| Crystal | Space group | System | Theory | Remark | Highest zone-center phonon [cm⁻¹] | expt. |
|---|---|---|---|---|---|---|
| Ir₂Pd | I4/mmm, tetragonal | (001) in-plane biaxial strain of +0.8% | DFT-PBEsol | without LO-TO splitting | 195 | - |
| Be₂SbI | P3m1, trigonal | - | PBE+D3(BJ) | doubtful; without LO-TO splitting | 581 | - |
| RhPtTi2 | P4/mmm | - | DFT-PBEsol | without LO-TO splitting | 324 | - |
| Zn₃S₂Te | P3m1, trigonal | - | PET-OMAD-S (machine-learned potential) | without LO-TO splitting | 330 | - |
| Hf2ZrNbO8 | Cmmm | - | MACE-MPA-0 (machine-learned potential) | without LO-TO splitting | 661 | - |
| gamma-CuBr | F-43m | - | PBE+D3(BJ) | without LO-TO splitting | 152 | highest zone-centre phonon 135 cm⁻¹ (77 K, inelastic neutron scattering) |
| YLuO₃ | P3m1, trigonal | - | MACE-MPA-0 (machine-learned potential) | without LO-TO splitting | 493 | - |
| TiMoCu | F-43m | - | MACE-MPA-0 (machine-learned potential) | without LO-TO splitting | 161 | - |